Within vdW-DF-C09, Sc6Y3GaN10 (space group Amm2) (remark: doubtful: it includes the strain energy of another functional's geometry) is found to have a ΔE_mix vs. I4/mmm Sc₃Ga₂N₅ and I4/mmm Sc₃Y₂N₅ of 32.06 meV per atom. the (001) cubic TiTe₂ surface (space group Fd-3m) (8.1 Å film) was studied in DFT-PBE, where its work function φ equals 4.92 eV. As measured, TiTe2 (1T-CdI2 type, P-3m1) has a work function of 5.5 eV ((001) face, very-low-energy electron diffraction). hexagonal MgKSb (space group P6₃mc) was studied in DFT-r2SCAN (remark: doubtful: it includes the strain energy of another functional's geometry), where its formation energy per atom equals -0.54 eV per atom. A neutral Si vacancy (site 2 of 2) in Si6Sn3GeC2 (space group P3) (36-atom cell, from the pure elements) was studied in DFT-PBE (remark: doubtful: it includes the strain energy of another functional's geometry), where its E_f equals 2.72 eV. Within DFT-PBEsol, neutral antisite Sb on the As sublattice in tetragonal ordered NiZnSb₀.₅As₀.₅ (space group P4mm) (24-atom cell, from the pure elements) is found to have an E_f of -0.06 eV. Within HSE06@PBE, the (10-10) surface of PbZnSSe (space group P63mc) (6.8 Å film) is found to have an electron affinity (EA) of 3.19 eV. A (100) thin film of Ta₆C₅Si (about 10 Å thick ({110} on the underlying cubic axes)) was studied in DFT-PBEsol, where its D(E) averaged from about 0.2 eV below to about 0.2 eV above EF equals 0.375 states/eV per atom. hexagonal MoO₃ (space group P6/mmm) was studied in DFT-r2SCAN, where its crystallographic density Dx equals 4.017 g/cm3, its average nearest-neighbour interatomic distance equals 1.896 Å, its lattice constant a equals 7.375 Å, its c lattice constant equals 3.790 Å and its average distance between Mo and its 6 nearest neighbours equals 1.897 Å. Experimentally, MoO3 (Pnma) has a density of 4.7 g/cm³ (298 K). The (110) surface of roquesite (InCuS₂) (5.8 Å film) was studied in DFT-r2SCAN, where its surface energy per unit area equals 0.52 J m⁻². Within DFT-PBEsol, the (100) tetragonal Al₃AuLa surface (space group I4mm) (4.4 Å film) is found to have a D(E) averaged from about 0.2 eV below to about 0.2 eV above EF of 0.612 states/eV per atom. Within HSE06@PBE, rhombohedral ordered In₀.₅Al₀.₅P₀.₅Sb₀.₁₂₅As₀.₃₇₅ (space group R3m) is found to have a calculated energy band gap of 1.34 eV. rhombohedral InTi₃O₆ (space group R3) was studied in RPBE (remark: doubtful: it includes the strain energy of another functional's geometry), where its formation energy per atom equals -2.29 eV per atom. Sb substituting for Mo (next to 6 S) in MoSSe (space group P-6m2) (1 in 8) was studied in DFT (LDA) (remark: doubtful: it includes the strain energy of another functional's geometry), where its substitutional energy equals 5.05 eV. Within PBE+D3(BJ), a sheet of ZrTe5 (space group Cmcm) (2 layers) is found to have an average nearest-neighbour interatomic distance of 2.892 Å, a thickness between the outermost atoms of 12.43 Å and a mean layer spacing of 7.159 Å. The (100) surface of Li2CaSiO4 (space group I-42m) (10.0 Å film) was studied in DFT-PBEsol, where its ionization energy equals 6.87 eV. Within PBE+D3(BJ), a neutral vacancy on the S sublattice (site 2 of 3) in hexagonal Mo₃TaS₆Te₂ (space group P-6m2) (36-atom cell, from the pure elements) is found to have an E_f of 3.28 eV. The (110) surface of IrSn2 (space group Fm-3m) (11.2 Å film) was studied in WC (remark: doubtful), where its D(E) averaged from about 0.2 eV below to about 0.2 eV above EF equals 0.526 states/eV per atom. Neutral antisite Si on the Sn sublattice in cubic ordered Sn₀.₇₅Si₀.₂₅C (space group P-43m) (32-atom cell) was studied in DFT-HSE06, where its calculated width of the largest electronic gap close to EF equals 2.270 eV and its calculated HOMO-LUMO gap equals 2.270 eV. Substitutional Al on the Ge site in a sheet of Sb₂Ge₃O₉ (1 in 6) was studied in DFT-r2SCAN, where its net μ_spin per cell equals 1 Bohr magnetons and its largest single-site spin moment (m_max) equals 0.242 Bohr magnetons. Within SCAN, InTe (space group P-6m2) is found to have a calculated direct gap Eg,dir of 0.549 eV. In experiments on InTe (I4/mcm), the band gap is 0.22 eV (polycrystal, optical absorption). Within DFT-r2SCAN, Zr₂CSn MAX phase (space group P6₃/mmc) is found to have a D(E) averaged from about 0.2 eV below to about 0.2 eV above EF of 0.365 states/eV per atom. tetragonal Al₃Rh (space group P4/mmm) was studied in DFT-r2SCAN, where its D(E) averaged from about 0.4 eV below to about 0.4 eV above EF equals 0.373 states/eV per atom. A 2D slab of orthorhombic SnO (space group Pmn2₁) (3 layers) was studied in rev-vdW-DF2, where its ionization energy equals 5.21 eV. Experimentally, SnO (P4/nmm) has an ionisation energy of 4.65 eV (film, p-type, measured in air, photoelectron spectroscopy in air). A 2D slab of rhombohedral InSbSTe₂ (space group R3m) (1 layer) was studied in r²SCAN+rVV10 (remark: doubtful: it includes the strain energy of another functional's geometry), where its formation energy per atom equals -0.27 eV per atom.